According to r²SCAN, an In3GaP2Sb2(11-20) slab (space group No. 160) (8.6 Å film) has an ionization potential of 5.10 eV.
At the LDA level, an YO2(010) slab (space group No. 12) (5.6 Å film) shows an ionization potential of 3.98 eV.
At the HSE06 level, an atomically thin sheet of SnZnTe2 (remark: doubtful) shows an ionization potential of 6.19 eV.
According to PBEsol, the (010) surface of SrSnS2 (space group P21/m) (4.1 Å film) has an ionization potential of 4.48 eV.
At the HSE06 level, a sheet of PdSeICl (space group P-1) (2 layers) (remark: doubtful: the cells may differ in a second way, such as a distortion that only some of them made, so their differences needn't come from the stated change) shows an ionization potential of 6.39 eV.
At the revTPSS level, a Na3Ba3AsSb2(10-10) slab (space group No. 189) (21.6 Å film) shows an ionization potential of 2.75 eV.
At the N12-SX level, the (001) surface of Mg4VO5 (space group I4/m) (8.5 Å film) (remark: not the ground state) shows an ionization potential of 2.52 eV.
According to HISS, a RbGaPH(11-20) slab (space group No. 156) (3.9 Å film) has an ionization potential of 4.03 eV.
According to r²SCAN, a MgCdSSe(010) slab (space group No. 8) (10.4 Å film) has an ionization potential of 6.33 eV.
At the PBEsol level, the (100) surface of CdSbSe2I (space group C2/m) (13.5 Å film) shows an ionization potential of 5.18 eV.
According to LDA, a KZnP(11-20) slab (space group No. 187) (12.1 Å film) has an ionization potential of 3.75 eV.
According to r²SCAN, a Ca3CrN3(001) slab (space group No. 63) (10.0 Å film) has an ionization potential of 3.20 eV.
At the HSE06 level, an In3Ga2P2As3(010) slab (space group No. 8) (4.1 Å film) shows an ionization potential of 5.70 eV.
According to SCAN+rVV10, a Cd2SeTe(100) slab (space group No. 129) (8.3 Å film) has an ionization potential of 5.04 eV.
According to HSE06, a BaNiAuP(101) slab (space group No. 129) (3.7 Å film) (remark: doubtful: this k-mesh is coarse for a metal) has an ionization potential of 4.66 eV.
According to LDA, the (100) surface of CdTe (space group Pbca) (7.8 Å film) has an ionization potential of 5.62 eV. In experiments on CdTe (F-43m), the ionisation energy is 5.9 eV (photoemission threshold).
At the HSE06 level, a Pb2Sn4S3Se3(110) slab (space group No. 10) (10.8 Å film) shows an ionization potential of 4.85 eV.
According to HISS, a Mg2CdZnSe4(010) slab (space group No. 8) (8.3 Å film) has an ionization potential of 6.99 eV.
According to HSE06, a CsLaTe2(11-20) slab (space group No. 160) (9.3 Å film) has an ionization potential of 4.72 eV.
According to LDA, an atomically thin sheet of orthorhombic GeS (space group No. 62) (1 layer) has an ionization potential of 5.27 eV. In experiments on GeS (orthorhombic layered, Pnma), the ionisation energy is 5.74 eV (XPS).
According to PBEsol, a HgZn4Te5(010) slab (space group No. 44) (10.9 Å film) has an ionization potential of 4.94 eV.
According to sX-LDA, a (11-20) surface slab of RbBS2 (about 8 Å thick) has an ionization potential of 4.66 eV.
According to LDA, a Cd2OSe(100) slab (space group No. 36) (7.5 Å film) has an ionization potential of 6.02 eV.
At the HSE06 level, a CaZnAsH(11-20) slab (space group No. 166) (4.1 Å film) shows an ionization potential of 5.01 eV.